We ran PBE0 on Cl incorporated on the O sublattice (Cl_O) (site 1 of 7) in alpha-Cr₂Na₂O₇ (P1̄) (1 in 28) and found that its calculated width of the largest electronic gap close to EF is 3.888 eV, its calculated highest occupied to lowest unoccupied eigenvalue gap is 3.888 eV, its cell spin magnetic moment is 1 μB and its maximum site-projected spin moment is 0.809 μB.

We ran TM on Br substituting for O in antiperovskite Ca3SnO (Pm-3m) (1 in 8) (remark: doubtful: it includes the strain energy of another functional's geometry) and found that its substitutional energy is 5.1 eV.

We ran r²SCAN+SOC on C substituting for S (site 2 of 2) in HfZr3S6 (C2/m) (1 in 18) (remark: doubtful: the cells may differ in a second way, such as a distortion that only some of them made, so their differences needn't come from the stated change) and found that its D(E) averaged from about 0.4 eV below to about 0.4 eV above EF is 0.354 states/eV per atom.

We ran MS1 on As incorporated on the N sublattice (As_N) in Ca₄N₂ClI (R3̄m) (1 in 8) (remark: doubtful: it includes the strain energy of another functional's geometry) and found that its substitutional energy is 0.4 eV.

When ZnO (P63mc) is measured, the ionisation energy is 7.7 eV (hole-blocking layer, quoted as HOMO level). When the (110) surface of ZnO (I4/m) (17.4 Å film) is calculated with DFT-HSE06, the E_vac − E_VBM is 6.7 eV.

We ran DFT-r2SCAN on the ZnZr₂N (100) surface (Cmcm) (6.5 Å film) and found that its average nearest-neighbour interatomic distance is 2.272 Å, its vertical distance between the film's topmost and bottommost nuclei is 5.127 Å and its min. internuclear distance is 2.078 Å.

We ran DFT-PBEsol on GaCo₂Fe (Fm3̄m) and found that its D(E) averaged from about 0.4 eV below to about 0.4 eV above EF is 0.487 states/eV per atom, its near-EF spin polarization is -7.98 % and its maximum site-projected spin moment is 2.756 μB.

When a neutral H interstitial in TaAu4 (C2/m) (30-atom cell) is calculated with HISS, the D(E) averaged from about 0.4 eV below to about 0.4 eV above EF is 0.424 states/eV per atom.

When the (100) surface of TaRuRhGa (I-4m2) (4.1 Å film) is calculated with HISS (remark: doubtful: it includes the strain energy of another functional's geometry), the surface formation energy is 2.7 J m-2.

We ran DFT-r2SCAN on In substituting for Mo in ZrNbMoN3 (P-3m1) (1 in 8) and found that its substitutional energy is 2.2 eV.

We ran DFT-r2SCAN on Sr incorporated on the K sublattice (Sr_K) in RuYKH₆ (F4̄3m) (1 in 8) and found that its lattice parameter along the a axis is 7.291 Å, its average distance from the impurity site to the 12 nearest atoms is 2.548 Å and its atomic volume change ΔΩ/Ω0 is 0.206 %.

When In₂Sr₈P (P1̄) is calculated with DFT-PBEsol, the D(E) averaged from about 0.4 eV below to about 0.4 eV above EF is 0.905 states/eV per atom.

We ran DFT-HSE06 on GaCdPd₄ (P1) and found that its average volume per atom is 16 A^3/atom.

When a neutral Cu vacancy (V_Cu) in Cu₂SrSe₂ (P3̄m1) (45-atom cell, from the pure elements) is calculated with DFT-PBEsol, the ΔEf is -0.1 eV.

We ran DFT-HSE06 on Pb incorporated on the Zr sublattice (Pb_Zr) in ZrLaN₂ (R3̄m) (1 in 7) and found that its substitutional energy is 6.4 eV.

We ran DFT-PBEsol on a neutral Mn vacancy (V_Mn) (site 1 of 4) in AlMn₈Ti₃ (P3m1) (36-atom cell) and found that its D(E) averaged from about 0.4 eV below to about 0.4 eV above EF is 1.128 states/eV per atom, its near-EF spin polarization is 2.98 %, its cell spin magnetic moment is 4.294 μB and its maximum site-projected spin moment is 1.436 μB.

We ran MACE-MPA-0 (machine-learned potential) on a neutral V vacancy (8-fold site) in V5P3 (P63/mcm) (32-atom cell, P-rich) and found that its ΔEf is -0.1 eV.

As measured, ZnBa2O3 (C2/c) has a = 5.833, b = 11.376, c = 12.585 Å (cell quoted from Z. Anorg. Allg. Chem. 612, on the paper's own axes). When ZnBa₂O₃ (C2/c) is calculated with DFT-HSE06, the lattice parameter along the a axis is 5.892 Å, the cell parameter along the b axis is 11.37 Å, the c-axis lattice parameter is 12.53 Å and the β (conventional cell) is 93.28 degrees.

When CoGeTe (Pbca) is calculated with DFT-PBEsol, the average volume per atom is 17 A^3/atom.

When CoIrAl2O8 (Immm) is calculated with DFT-r2SCAN, the average volume per atom is 9 A^3/atom.

When the Ba₃SiCl₂ (100) surface (Immm) (9.4 Å film) is calculated with HSEsol, the E_vac − E_VBM is 2.3 eV.

We ran r²SCAN+D3(BJ) on Sn₄S₆SeTe (R3m) and found that its calculated width of the largest electronic gap close to EF is 0.508 eV and its calculated highest occupied to lowest unoccupied eigenvalue gap is 0.508 eV.

When Ti substituting for Sn in CuSbSnS4 (Imma) (1 in 4) is calculated with r²SCAN+SOC, the substitutional energy is -3.3 eV.

We ran DFT-PBEsol on the InZn₃Ag₃ (0001) surface (P6₃/m) (11.6 Å film) and found that its D(E) averaged from about 0.2 eV below to about 0.2 eV above EF is 0.276 states/eV per atom.